{"compound": "MgCdZn2O4", "space_group": "I-4", "system": "Ga substituting for Cd, 1 in 5", "method": "HSE06", "remark": "doubtful: it includes the strain energy of another functional's geometry", "ΔE_sub [eV]": -1.2}
{"compound": "Ag21AlSn2", "space_group": "Immm, No. 71", "method": "PBEsol", "crystal density [g cm⁻³]": 10.28, "average nearest-neighbour interatomic distance [Å]": 2.853, "lattice parameter a [Å]": 5.784, "lattice parameter b [Å]": 8.150, "unit cell dimension c [Å]": 17.33, "average distance from Al to its 12 nearest neighbors [Å]": 2.839}
{"compound": "Mn2FeCo5B4", "space_group": "Cm, No. 8", "system": "Mn_Co× (site 4 of 5), supercell size: 36 atoms", "method": "PBEsol", "mean outward displacement of first-shell atoms from the defect site [Å]": -0.004, "largest displacement magnitude among host-lattice atoms [Å]": 0.055}
{"compound": "Cs2RbGaF6(110) surface", "space_group": "Fm-3m, No. 225", "system": "12.9 Å thick film", "method": "HSE06", "calculated energy gap [eV]": 7.0}
{"compound": "α-dilithium oxide", "system": "Se_Li, 1 of 16 replaced", "method": "PBEsol", "ΔE_sub [eV]": 4.9}
{"compound": "tin(IV) oxide (SnO2)", "space_group": "P42/nmc, No. 137", "measured": "SnO2 (P42/mnm): volume 11.92 Å³/atom (diffraction)", "method": "mBEEF", "volume [A^3/atom]": 11}
{"compound": "RuCuAl2", "space_group": "Fm-3m, No. 225", "method": "BEEF-vdW", "remark": "doubtful: it includes the strain energy of another functional's geometry", "formation energy [eV per atom]": -0.4}
{"compound": "Cs2GaH4F", "space_group": "P4/mmm, No. 123", "method": "PBEsol", "volume [A^3/atom]": 19}
{"compound": "Sc5Ir6Sn", "space_group": "C2/m", "method": "r2SCAN", "DOS near EF (about ±0.4 eV) [states/eV per atom]": 0.288}
{"compound": "ordered PtS1.5Se0.5", "space_group": "Cm, No. 8", "method": "HSE06+D3", "calculated direct gap Eg,dir [eV]": 1.151}
{"compound": "Ir2O2F3(001) surface", "space_group": "C2/c, No. 15", "system": "8.1 Å thick film", "method": "r2SCAN", "DOS near EF (about ±0.2 eV) [states/eV per atom]": 0.389}
{"compound": "CaIn2Te2S2", "space_group": "C2, No. 5", "method": "GAM", "me* [m_0]": 0.49}